Calculated properties

formula, space group, observed, method, cell volume per atom [Å3/atom]
Sr3O2(SO4), C2/m, -, r2SCAN meta-GGA, 15.4
SrCuO, P4/nmm, -, r2SCAN meta-GGA, 15.5
lanthanum rhodate, Pnma, "volume 12.43 Å³/atom (294 K, diffraction)", r2SCAN+rVV10, 12.4
HBO2, Pca21, HBO2 (P21/c): volume 8.87 Å³/atom (diffraction), r2SCAN meta-GGA, 6.9